Computed values

HfSi7C8 (P3m1), on the lattice of GeSi7C8 / B3LYP / computed band gap 2.44 eV
nitratine (sodium nitrate) / DFT (PBEsol) / computed band gap 3.17 eV
ZrTiO4 (P21/m) / DFT-LDA / computed band gap 2.89 eV [lab value: ZrTiO4 (alloy, Pbcn): band gap 3.65 eV (diffuse reflectance at room temperature)]
HfSiC2 (P3m1), -1.5% biaxial strain in the (11-20) plane / GW (G0W0 from PBE) / computed band gap 1.24 eV
MgY2GeO6 (P4/mmm), on the lattice of MgLa2GeO6 / B3LYP / computed band gap 4.48 eV
cubic aluminum indium arsenide Al$_3$InAs$_4$ (P-43m), uniaxial strain ε = -1% along [110] / DFT (PBE) / computed band gap 1.13 eV
tetragonal SrHfSb$_2$Se$_2$ (P4mm) / DFT (PBE) / computed band gap 0.00 eV
rhombohedral potassium indium tantalum chloride K$_4$InTaCl$_{12}$ (R-3m), biaxial ε$_∥$ = +3%, (0001) plane / DFT (PBEsol) / computed band gap 1.82 eV
hexagonal Al$_2$SeS (P-6m2), biaxial ε$_∥$ = +1.5%, (0001) plane / GW (G0W0 from PBE) / computed band gap 2.12 eV
cubic rubidium calcium cadmium chloride Rb$_4$Ca$_3$CdCl$_{12}$ (Im-3m), uniaxial strain ε = +1.5% along [001] / HSE06@PBE / computed band gap 6.11 eV
TaNbB2 (Amm2), +2.25% shear strain between [001] and [100] / DFT (PBEsol) / computed band gap 0.00 eV
SrSnGe2 (P4/mmm), at 0.5 GPa / DFT (PBE) / computed band gap 0.00 eV
orthorhombic tungsten molybdenum oxide WMoO$_6$ (Imma), uniaxial strain ε = +3.6% along [001] / HSE06@PBE / computed band gap 1.81 eV
Si (I-43m), +3.6% uniaxial strain along [001], other dimensions held / DFT (PBE) / computed band gap 1.18 eV [lab value: unstrained Si (diamond cubic, Fd-3m): band gap 1.1 eV]
orthorhombic magnesium mercury sulfide MgHg$_2$S$_3$ (Pmn2$_1$) / HSE06@PBE / computed band gap 1.19 eV
hexagonal intermetallic NiCu$_3$ (P-6m2) / optB88-vdW / computed band gap 0.00 eV [lab value: Cu0.75Ni0.25 (alloy, Fm-3m): band gap 0 eV (metallic, no gap)]